## HfN5Ti4 (R-3m, no. 166), under biaxial strain of -1% in the (0001) plane
PET-OMAD-S (machine-learned potential) results
volume: 10 Å³/atom

## AsGaInP (P3m1, no. 156)
optB88-vdW results
volume: 25 Å³/atom

## Sr2CuTeO6 (I4/m), +1.6% biaxial strain in the (001) plane
r2SCAN results
volume: 13 Å³/atom
measured: unstrained Sr2CuTeO6 (I4/m): volume = 12.49 Å³/atom (diffraction)

## CdGeS2 (I4/mcm, no. 140)
rev-vdW-DF2 results
volume: 26 Å³/atom

## orthorhombic tridymite (silica) (C2221, no. 20)
PBE results
volume: 16 Å³/atom
measured: volume = 15.08 Å³/atom (diffraction)

## AsBr6Cs2Tl (Fm-3m, no. 225)
PET-OMAD-S (machine-learned potential) results
volume: 37 Å³/atom

## Ge4SSe7 (C2, no. 5), under biaxial strain of +0.5% in the (010) plane
r2SCAN results
volume: 28 Å³/atom

## TiSiO4 (titanium orthosilicate) (F-43m, no. 216), under biaxial strain of +1.5% in the (001) plane
LAK results
volume: 21 Å³/atom

## SnSiO4 (Pmn21), +1% biaxial strain in the (001) plane
vdW-DF-C09 results
volume: 10 Å³/atom

## Bi2ClDyO4 (P4/mmm, no. 123)
MACE-MPA-0 (machine-learned potential) results
volume: 17 Å³/atom
measured: volume = 16.52 Å³/atom (diffraction)

## rock salt chromium nitride
SCAN results
remark: not the ground state; doubtful
volume: 9 Å³/atom
measured: volume = 8.92 Å³/atom (diffraction)

## Mo (molybdenum) (Fm-3m, no. 225)
EAM (force field) results
volume: 17 Å³/atom
measured: Mo (Im-3m): volume = 15.57 Å³/atom (diffraction)